Simulation summary

Q: What does r2SCAN give for H$_2$Li$_2$PdPt (P4/mmm, No. 123)?
A: The volume per atom is 9.8 A^3/atom.

Q: What does r²SCAN+rVV10 give for ThNI (R-3m)?
A: The volume per atom is 26.3 A^3/atom.

Q: What does r2SCAN give for NOP (Cc, No. 9)?
A: The volume per atom is 12.6 A^3/atom.

Q: What does r²SCAN+D4 give for C$_2$GaLuZn (P3m1, No. 156)?
A: The volume per atom is 12.4 A^3/atom.

Task: estimate the r2SCAN result for Ru$_2$Si$_2$Y (I4/mmm, No. 139).
Answer: volume per atom 16.5 A^3/atom

Task: estimate the r2SCAN result for enargite AsCu$_3$S$_4$.
Answer: volume per atom 18.1 A^3/atom
As measured, AsCu3S4 (Pmn21) has a volume of 18.37 Å³/atom (diffraction).

Task: estimate the r²SCAN+rVV10 result for AsLaS (Pnma, No. 62).
Answer: volume per atom 23.7 A^3/atom

Task: estimate the HSE06 result for CaGaAlO4 (Imma).
Answer: volume per atom 11.2 A^3/atom